| Compound | Symmetry | Case | Theory | Remark | Result | expt. |
|---|---|---|---|---|---|---|
| Ni$_{4}$PtSi$_{10}$ | R$\bar{3}$m | - | SevenNet-0 (machine-learned potential) | - | G$_{H}$ 17.57 GPa; polycrystalline Young's modulus (Hill) 50.77 GPa; C$_{11}$ 175.9 GPa; C$_{12}$ 142.7 GPa; C$_{13}$ 138.2 GPa; C$_{33}$ 191.1 GPa | - |
| TiTa$_{3}$C$_{4}$ | C2/m | - | PBEsol | - | DOS within ~0.2 eV of E$_{F}$ 0.308 states/eV per atom | - |
| ordered W$_{0.25}$Mo$_{0.75}$Se$_{0.5}$Te$_{1.5}$ | Imm2 | - | PBE | - | conduction-band effective mass 0.77 m₀ | - |
| SnGe3Si2N8 | Pm | - | PBE | - | mean atomic volume 13 Å³/atom | - |
| silica | P6$_{4}$22 | - | WC | - | calculated band gap E$_{g}$ 6.1 eV | SiO2 (P3221): optical gap = 8.5 eV (the onset of absorption, not the exciton's peak, at 80 K, by optical absorption, on a single crystal) |
| ordered Ge$_{0.25}$Si$_{0.75}$ | P$\bar{4}$m2 | biaxially strained by -4.5% in the (001) plane | PBE | - | energy difference ΔE with respect to the unstrained lattice 45.82 meV/atom; avg. in-plane stress (+ = tension) -8.121 GPa | - |
| WZ indium phosphide | - | - | LDA | - | mean atomic volume 25 Å³/atom | InP (F-43m): volume = 25.41 Å³/atom (diffraction) |
| Zr$_{2}$Si$_{3}$C$_{5}$ | P3m1 | - | SCAN | doubtful | conduction-band effective mass 1.77 m₀ | - |
| Al$_{4}$W | Cm | - | PET-OMAD-S (machine-learned potential) | - | mean atomic volume 16 Å³/atom | - |
| Al$_{2}$GaN$_{3}$ | Cm | - | PBEsol | doubtful: it includes the strain energy of another functional's geometry | enthalpy of formation -1.1 eV per atom | - |
| sodium bismuth titanate | R3 | ε = +1.6% along [0001], all other strain components zero | PBEsol | - | energy difference ΔE with respect to the unstrained lattice 1.574 meV/atom; σ$_{uniaxial}$ (tensile > 0) 2.638 GPa | - |
| cubic potassium hexafluorosilicate | Fm$\bar{3}$m | - | r2SCAN | - | lowest zone-center optical phonon frequency (negative if imaginary) 68.86 1/cm; one-third of the trace of the high-frequency dielectric tensor 1.863; n$_{avg}$ (long-wavelength limit, mean over directions) 1.365; Δn (n$_{e}$ − n$_{o}$) 0.000 | refractive index = 1.339 (hieratite, cubic, at 589 nm) |